Computed values

Hf<sub>7</sub>Ba<sub>2</sub>O<sub>16</sub> (R-3) | the study of doping limits (r2SCAN, against HSE06's band edges) | n-type dopability limit below the conduction-band minimum (CBM) 0.73 eV | VBM-referenced Fermi energy at the hole-doping limit 1.82 eV
Pd<sub>6</sub>ZrY (P4/mmm), (1 1 3) surface plane | r2SCAN | work function Φ 4.15 eV
Pt<sub>6</sub>La<sub>2</sub>Si (R-3m) | r2SCAN | ρ<sub>calc</sub> 14.41 g/cc | energy relative to competing phases 158 meV per atom | cohesive energy of the solid 6.14 eV per atom | D(E<sub>F</sub>) 0.52 per eV per atom
Pd<sub>2</sub>S<sub>3</sub> (Cmcm) | r2SCAN+rVV10 | heat of formation -0.32 eV per atom
AlPt<sub>3</sub>Fe<sub>2</sub> (Cmmm), (1 3 2) surface plane | r2SCAN | DFT-r2SCAN adsorption energy of atomic oxygen -0.39 eV
Ag<sub>2</sub>GeTeS<sub>2</sub> (Cc) | HSE06 | computed minimum direct band gap 1.43 eV
AlHf<sub>2</sub> (I4/mcm), (3 1 0) surface plane | PBEsol | work function Φ 3.97 eV
Ti3N2 (R-3c), (10-14) surface | r2SCAN | surface energy σ 2.49 J/m^2
Bi<sub>12</sub>GeO<sub>20</sub> (I23) | r2SCAN+rVV10 | magnetization M 0.00 μB/atom
Bi<sub>3</sub>Gd (P6<sub>3</sub>/mmc) | r2SCAN+rVV10 | bulk modulus B 57 GPa
orthorhombic MgGeN<sub>2</sub> (Pna2<sub>1</sub>) | HSE06 | computed minimum direct band gap 4.15 eV | computed fundamental gap including spin–orbit effects 4.15 eV; vs experiment: MgGeN2 (Pna21): band gap 4.28 eV (film, optical transmittance)
4Hb-TaS<sub>2</sub> | r2SCAN | shear modulus 26 GPa | E-modulus 64 GPa